Computed values

[PBE] MgZnO₂ (P4/mmm, no. 123), +3% biaxial strain in the (001) plane: lattice strain perpendicular to the (001) planes = -2.514 %
[HSE06@PBE] Mo₄S₅Se₃ (Cm, no. 8), -2.4% biaxial strain in the (100) plane: theoretical direct band gap = 1.642 eV
[MACE-MPA-0 (machine-learned potential)] Sn₃Hf₃N₈ (Imm2, no. 44) (remark: without LO-TO splitting): top zone-centre optical mode = 718 cm-1
[SevenNet-l3i5 (machine-learned potential)] NiFe (P2/m, no. 10): mean atomic volume = 11.4 Å³ per atom; vs lab value: NiFe (P4/mmm): volume = 11.49 Å³/atom (diffraction)
[LDA] Ga₂NAs (P3m1, no. 156): near-Fermi-level density of states (DOS, window half-width ≈ 0.2 eV) = 0.133 states/eV per atom
[SevenNet-l3i5+D3(BJ) (machine-learned potential)] ZnSiO₃ (R3m, no. 160): ΔE_f = -1.67 eV atom⁻¹; vs lab value: ZnSiO3 (phase not stated): formation enthalpy = -294.6 kcal/mol, or -2.555 eV/atom (298 K)
[LDA] Zr₃TiN₄ (R3̄m, no. 166): near-Fermi-level density of states (DOS, window half-width ≈ 0.2 eV) = 0.351 states/eV per atom
[PBE] GaAlO₃ (Cm, no. 8), -2% biaxial strain in the (100) plane: strain energy E_s = 7.119 meV atom⁻¹, half-trace of the in-plane stress tensor (compression negative) = -5.516 GPa
[EAM (force field)] L12 Ni₃Fe, +2.4% biaxial strain in the (110) plane: strain energy E_s = 20.19 meV atom⁻¹, half-trace of the in-plane stress tensor (compression negative) = 11.70 GPa
[LAK] Pb2Ge5Si5 (P3m1), -1.6% biaxial strain in the (0001) plane: theoretical band gap E_g = 0.00 eV
[PBEsol] ZnTe (F-43m): extraordinary minus ordinary refractive index = 0.000
[PBE] MgNi₂P (Pnma, no. 62): a-axis length = 6.442 Å, cell parameter along the b axis = 6.346 Å, cell length c = 5.010 Å; vs lab value: a = 6.477, b = 6.364, c = 5.001 Å (Guinier X-ray powder diffraction, on the paper's own axes)
[LDA] Cd₅Hg₃Te₈ (Pm, no. 6), +3% biaxial strain in the (010) plane, other dimensions held: mean nearest-neighbour (NN) spacing = 2.837 Å, smallest first-neighbour distance of mercury = 2.841 Å, longest center-to-vertex distance in the Hg coordination polyhedron = 2.861 Å
[GLLB-SC] PbZn5Se6 (P3m1): hole conductivity effective mass (directional harmonic mean) = 0.516 mₑ
[PBEsol] HgMg₄S₅ (R3m, no. 160): electron effective mass m* = 0.21 mₑ
[EAM (force field)] CoPd (Cmmm, no. 65): mean atomic volume = 13.2 Å³ per atom